DFT results

compound & space group & case & method & remark & result & experiment \\
\hline
ordered Cd$_{0.625}$Hg$_{0.375}$S & P3m1, No. 156 & -3% biaxial strain in (0001), no Poisson relaxation & HSE06 hybrid DFT & without LO-TO splitting & highest optical phonon frequency at Γ 322 1/cm & - \\
BaSrMg4Au2Ag2 & Amm2 & - & rVV10 & - & enthalpy of formation -0.46 eV per atom & - \\
ordered Al$_{0.5}$Ga$_{0.5}$N & P4/mmm, No. 123 & - & Hartree-Fock & doubtful: it includes the strain energy of another functional's geometry & AlN–GaN mixing energy (Fm-3m endmembers as reference) 40.50 meV per atom & - \\
Ni$_{2}$AgAl$_{3}$ & Cmmm, No. 65 & - & DFT (PBEsol) & - & cell volume per atom 13.1 A^3/atom & - \\
BaLa$_{2}$Se$_{3}$ & P-3m1, No. 164 & sheared by +3.6% between the [11-20] and [0001] axes & r2SCAN meta-GGA & - & density of electronic states g(E) within roughly 0.2 eV on either side of the Fermi level 0.456 states/eV per atom; strain energy 5.824 meV per atom; shear stress τ 1.697 GPa & - \\
ordered Hg$_{0.5}$Zn$_{0.5}$SnSe$_{2}$ & C2/m, No. 12 & - & DFT (PBEsol) & - & volumetric mass density 7.312 g/cm^3; mean nearest-neighbor separation 2.728 Å; lattice constant a 13.18 Å; b 4.042 Å; cell parameter along the c axis 7.107 Å; lattice angle β of the conventional cell 100.6 deg & - \\
Os$_{3}$As$_{2}$ & P-3m1, No. 164 & sheared by +3% between the [0001] and [11-20] axes & PET-OMat-S (machine-learned potential) & without LO-TO splitting & highest optical phonon frequency at Γ 264 1/cm & - \\
ordered Mg$_{0.5}$Zn$_{0.5}$Te & P-4m2, No. 115 & +1.5% biaxial strain in (100), no Poisson relaxation & DFT (PBEsol) & - & lowest zone-center optical phonon frequency (negative if imaginary) 53.03 1/cm & - \\
BaAg$_{2}$SiS$_{4}$ & I222, No. 23 & at the lattice parameters of BaAg$_{2}$SiSe$_{4}$ & mTASK & - & theoretical E$_{g}$^dir 2.982 eV & unstrained BaAg2SiS4 (I-42m): smallest direct gap 2.7 eV (powder, diffuse reflectance) \\
Sc$_{3}$Ir$_{2}$Ni & Cmmm, No. 65 & - & MACE-MPA-0 (machine-learned potential) & - & lowest zone-center optical phonon frequency (negative if imaginary) 74.33 1/cm & - \\
SrAg$_{2}$S$_{2}$ & I4$_{1}$/amd, No. 141 & ε_[110] = +2%, uniaxial & M08-SO & - & theoretical band gap E$_{g}$ 4.77 eV & - \\
Sc$_{4}$Si$_{3}$ & I-43d, No. 220 & - & PET-OMat-S (machine-learned potential) & - & cell volume per atom 19.6 A^3/atom & - \\